Calculated properties

Fe3Co2Si3 in Cmmm | r2SCAN (remark: doubtful: the cell and its end members may not have kept one structure) | energy of mixing from Fe5Si3 and Co5Si3 in the Cmmm structure -53.19 meV/atom
Al<sub>2</sub>Fe<sub>3</sub> in Fdd2 | PBEsol | volume 12.1 Å³ per atom
V6RhCu in Pm-3, Pt substituting for Rh, 1 in 4 | PBEsol | density of states within about 0.4 eV of the Fermi level 1.102 states/eV per atom
RhTa in P4/nmm, (001)-oriented surface, 17.9 Å slab | r2SCAN | surface energy 3.04 J/m²
Hf6TeS in I222 | AM05 | density of states within about 0.4 eV of the Fermi level 0.749 states/eV per atom
ScRb<sub>2</sub>CsF<sub>6</sub> in Fm-3m | HISS (remark: doubtful: it includes the strain energy of another functional's geometry) | energy of mixing from Cs3ScF6 and Rb3ScF6 in the Fm-3m structure 45.42 meV/atom
Ga<sub>4</sub>SiO<sub>8</sub> in C2/m, (001)-oriented surface, 7.5 Å slab | HSE06 | theoretical band gap 2.73 eV
SnZnSc in Pnma, (010)-oriented surface, 8.6 Å slab | r2SCAN | surface energy 1.09 J/m²
Ir<sub>6</sub>TaZr in P4/mmm, neutral Ir-site vacancy (site 1 of 2), periodic cell with 32 atoms | r2SCAN | mean outward shift of the defect site's first shell of neighbours -0.018 Å | largest shift of a host atom 0.081 Å
Cd<sub>2</sub>OS in I-42d, (110)-oriented surface, 7.7 Å slab | vdW-DF3-opt1 | ionization potential 5.97 eV
RbScF2Cl2 in P4/mmm | LDA | theoretical widest gap near the Fermi level 4.117 eV | theoretical gap between filled and empty levels 4.117 eV
ordered Hg<sub>0.75</sub>Zn<sub>0.25</sub>S in P-43m, neutral Zn-site vacancy, 32-atom cell, chemical potentials of the pure elements | HSE06 (remark: doubtful: it includes the strain energy of another functional's geometry) | formation energy 4.82 eV
GeSi3 in P-4m2, (100) surface, 13.6 Å film, hydrogen-capped | HSE06 | theoretical band gap 1.42 eV
SnScY in P4/nmm, (001)-oriented surface, 8.1 Å slab | BEEF-vdW (remark: doubtful: it includes the strain energy of another functional's geometry) | surface energy 0.73 J/m²
Cr2NiB2 in P4/mbm, neutral B-on-Ni antisite, 40-atom cell | r²SCAN+rVV10 | density of states within about 0.4 eV of the Fermi level 0.674 states/eV per atom
strontium carbonate in Ama2, (110)-oriented surface, 10.7 Å slab | PBEsol | ionization potential 5.70 eV
HfY<sub>2</sub>MgO<sub>6</sub> in R3 | HSE06 | theoretical widest gap near the Fermi level 6.437 eV | theoretical gap between filled and empty levels 6.437 eV
Pd<sub>2</sub>ZrSi<sub>2</sub> in Cmc2<sub>1</sub>, (010)-oriented surface, 22.4 Å slab | r²SCAN+D3(BJ)-ATM+SOC | density of states within about 0.2 eV of the Fermi level 0.425 states/eV per atom
NiTeO4 in P21/c, F substituting for O (next to 2 Ni and 1 Te), 1 in 24 | r2SCAN | lattice constant a 5.557 Å | lattice constant b 4.674 Å | lattice constant c 5.595 Å | mean distance from the doped site to its 3 nearest neighbours 2.103 Å | change in volume per atom 1.490 %
ZnCd<sub>2</sub>Te<sub>3</sub> in P1, neutral Zn-site vacancy, 36-atom cell, chemical potentials of the pure elements | LDA (remark: doubtful: it includes the strain energy of another functional's geometry) | formation energy 2.13 eV
AlPrGe in I4<sub>1</sub>md | PBEsol+SOC | net magnetic moment 0.74 μB per atom [measured: net moment = 0.767 μB/atom (along c, at a low temperature, from the magnetisation, on a single crystal)]
ordered CsFeI<sub>0.5</sub>Br<sub>2.5</sub> in Cm | PBEsol | shear modulus (Hill average) 4.56 GPa | Young's modulus (Hill average) 11.87 GPa | highest zone-centre vibration of the computed cell 267.5 cm⁻¹ | largest spin moment on one atom 3.284 μB | Poisson's ratio (Hill average) 0.300 | longitudinal speed of sound in a polycrystal 1.935 km/s
ZnPtZr<sub>4</sub> in C2/m, (100)-oriented surface, 21.7 Å slab | PBEsol | surface energy 2.20 J/m²
ScTiSnN in P63mc, (11-20) surface, 7.9 Å film | r²SCAN+SOC (remark: doubtful: it includes the strain energy of another functional's geometry) | surface energy 1.48 J/m²